{"formula": "ZnIn2SeS3", "sg": "Cm", "xc": "LDA", "atomic volume [Å3/atom]": 23.5}
{"formula": "Ag5Pd", "sg": "P-62m", "xc": "r²SCAN", "atomic volume [Å3/atom]": 16.9}
{"formula": "LaCo2Ag", "sg": "P4/mmm", "xc": "MACE-MPA-0 (machine-learned potential)", "atomic volume [Å3/atom]": 17.2}
{"formula": "W2SiGe", "sg": "Cmmm", "xc": "r²SCAN", "atomic volume [Å3/atom]": 14.9}
{"formula": "Pd7Cd", "sg": "Fm-3m", "case": "-1.2% uniaxial strain along [110]", "xc": "r²SCAN", "atomic volume [Å3/atom]": 15.3}
{"formula": "YNi4Sn", "sg": "Cmmm", "xc": "r²SCAN", "atomic volume [Å3/atom]": 15.0}
{"formula": "Pb4SnTe5", "sg": "C2/m", "xc": "HSE06", "atomic volume [Å3/atom]": 34.1}
{"formula": "rock-salt SrO", "measured": "volume 17.18 Å³/atom (diffraction)", "xc": "PBEsol", "atomic volume [Å3/atom]": 16.9}